Computed values

1. ordered NiSi₀.₅Ge₀.₅ (space group Pmc2₁), (110) slab, 8.7 Å thin film: DFT (PBEsol) surface energy σ 1.62 J/m2
2. SiO2 (space group Pna21), (100) surface, 10.3 Å film: HSE06 hybrid DFT computed Eg^dir 3.813 eV; vs observed: bulk SiO2 (P42/mnm): optical gap 8.75 eV (single crystal, 290 K, optical absorption threshold)
3. wurtzite aluminum antimonide, (112̄0) slab, 10.9 Å thin film: PBEsol+D3(BJ) (remark: doubtful: it includes the strain energy of another functional's geometry) surface energy σ 0.78 J/m2
4. γ-MgH2 (space group Pbcn), neutral Mg vacancy, 24-atom cell, H-rich: DFT (PBEsol) (remark: doubtful: it includes the strain energy of another functional's geometry) energy of formation 1.92 eV
5. zinc telluride (ZnTe) (space group F4̄3m): DFT (PBE) unit-cell edge length a 6.180 Å, mass per unit volume 5.432 g/cm³, average nearest-neighbor distance 2.676 Å, average distance from Zn to its 4 nearest neighbors 2.676 Å; vs observed: a = 6.101 Å (powder, X-ray diffraction), density 5.641 g/cm³ (sphalerite type, 298 K, X-ray diffraction)
6. ZrSi₄GeN₈ (space group I4̄), V_N× (next to 2 Si), simulation box of 28 atoms: DFT (PBEsol) cell spin magnetic moment 0.999 μ_B, maximum site-projected spin moment 0.156 μ_B
7. TaRhS₄, 2D form: RPBE ionization potential 5.84 eV
8. TlSe-type thallium indium disulfide, (100) slab, 7.7 Å thin film: r2SCAN+rVV10 electron affinity χ 4.63 eV